monoclinic Rb₂TlTb₃S₆ (C2/m) was studied in DFT (PBEsol), where its volume equals 26.1 Å³/atom. Within DFT (LDA), cubic CrIr₇ (Fm3̄m) is found to have a lowest optical phonon at the zone centre (negative if imaginary) of 88.12 cm⁻¹. monoclinic Cd₄GeSiO₈ (P2/m) (+1.6% isotropic strain within the (010) plane) was studied in DFT (PBEsol) (remark: doubtful: two programs disagree under PBEsol), where its hole mass (harmonic mean over directions) equals 1.728 m_e. Within DFT (PBEsol), GdY3Cu2O8 (Amm2) (+2% uniaxial strain along [010]) is found to have a longest distance from O to its first shell of neighbours of 2.259 Å and a mean transverse strain of -0.398 %. Within HISS, hexagonal diamond Si (P6₃/mmc) (+1.5% shear deformation between [0001] and [11̄00]) (remark: doubtful) is found to have a mean electron mass of 0.26 m_e. Experiment gives unstrained Si (phase not stated) an electron mass of 0.19 m_e (smallest effective mass). monoclinic Cu₂HfSSe₂ (C2/m) (-1.2% [010] uniaxial strain) was studied in DFT (PBEsol), where its energy relative to the unstrained cell equals 0.944 meV/atom and its uniaxial stress, positive in tension equals -1.171 GPa. tetragonal SrNi₃O₄ (P4/mmm) was studied in DFT (r2SCAN), where its volume equals 13.0 Å³/atom. Within PET-MAD-S 1.6 (machine-learned potential), CaZnSSe (R3m) (remark: doubtful: the cell is unstable against strain in DFT) is found to have an elastic constant C11 of 60.50 GPa, an elastic constant C12 of 37.60 GPa, an elastic constant C13 of 34.71 GPa, an elastic constant C33 of 88.95 GPa and an elastic constant C44 of -19.52 GPa. tetragonal Fe₃Rh₅ (P4/mmm) was studied in DFT (PBEsol), where its energy of formation equals 0.00 eV/atom. Within DFT (PBEsol), monoclinic ThSnS₃ (P2₁/m) is found to have a lowest optical phonon at the zone centre (negative if imaginary) of 43.60 cm⁻¹. trigonal BaZnO₂ (P3₁21) (-1.6% isotropic strain within the (101̄0) plane) was studied in DFT (r2SCAN), where its volume equals 16.6 Å³/atom. As measured, unstrained BaZnO2 (P3121) has a volume of 17.00 Å³/atom (diffraction). rhombohedral CaTiCl₆ (R3̄m) was studied in PET-MAD-S 1.6 (machine-learned potential), where its energy of formation equals -2.12 eV/atom. rhombohedral Rh₄Sb₄SeS₃ (R3) was studied in DFT (LDA), where its computed band gap equals 0.85 eV. Within DFT (PBEsol), tetragonal GdNiPb₂ (P4/nmm) (in the GdNiSb₂ lattice) is found to have a density of states within about 0.2 eV of the Fermi level of 0.680 states/eV per atom, a spin polarisation near the Fermi level of -17.75 % and a largest spin moment on one atom of 6.808 μB. Within SevenNet-0 (machine-learned potential), LaSn2NbO6 (R-3) is found to have an energy of formation of -2.22 eV/atom. Within DFT (r2SCAN), tetragonal NbTe₄ (P4/mcc) (+0.75% [001] uniaxial strain) is found to have a mean transverse strain of -0.128 %. CaPtP6 (C2/m) (on the lattice of SrPtP6) was studied in DFT (r2SCAN), where its elastic Debye temperature equals 297.3 K. Within WC, triclinic NiAg₂Cu₂Ir₂ (P1) (P1 ordering, 46% unlike pairs) is found to have a density of states within about 0.4 eV of the Fermi level of 0.883 states/eV per atom. monoclinic TiZr₅N₅ (C2/m) was studied in DFT (LDA), where its density of states within about 0.4 eV of the Fermi level equals 0.425 states/eV per atom. Within SevenNet-l3i5 (machine-learned potential), triclinic Sr₃PbCu₂O₆ (P1̄) (P1̄ ordering, 39% unlike pairs) is found to have an energy relative to the C2 order of 3.986 meV/atom. Within DFT (PBEsol), PtAg3Cu4 (Pmm2) is found to have a density of states within about 0.2 eV of the Fermi level of 0.250 states/eV per atom. monoclinic Ti₃S₃SeTe₂ (Cm) was studied in rev-vdW-DF2, where its volume equals 22.7 Å³/atom. Within DFT (PBEsol), Fe2Co3PtNi2 (Pmm2) is found to have a lowest optical phonon at the zone centre (negative if imaginary) of 127.6 cm⁻¹. Within DFT (PBEsol), Cd2HgZnSe4 (Imm2) is found to have a volume of 26.9 Å³/atom. A two-dimensional crystal of GeBiSbSe₄ was studied in optB88-vdW, where its ionization energy equals 5.55 eV. Within DFT (r2SCAN), V2OH2F2 (C2/c) (+1.2% shear strain between [010] and [001]) (remark: doubtful) is found to have a hole mass (harmonic mean over directions) of 3.870 m_e. orthorhombic ordered Ba₀.₂₅Ca₀.₇₅Te (Cmmm) was studied in DFT (PBEsol), where its energy of formation equals -1.66 eV/atom. orthorhombic C₃Si (Pmma) (+1.5% isotropic strain within the (001) plane) was studied in r²SCAN-L, where its volume equals 8.2 Å³/atom. rhombohedral MgHg₄SeTe₄ (R3m) was studied in DFT (PBEsol), where its energy of formation equals -0.28 eV/atom. Within hybrid DFT (HSE06), CoIn6 (P4/mmm) (+2% uniaxial strain along [100], other dimensions held) is found to have a computed band gap of 0.00 eV. tetragonal SrAg₂Al₂ (P4/nmm) was studied in r²SCAN+rVV10+SOC (remark: doubtful), where its density of states within about 0.2 eV of the Fermi level equals 0.480 states/eV per atom. Within vdW-DF3-opt2, orthorhombic BaSrHfS₄ (Cmmm) (-0.5% isotropic strain within the (001) plane) (remark: doubtful) is found to have a hole mass (harmonic mean over directions) of 0.840 m_e.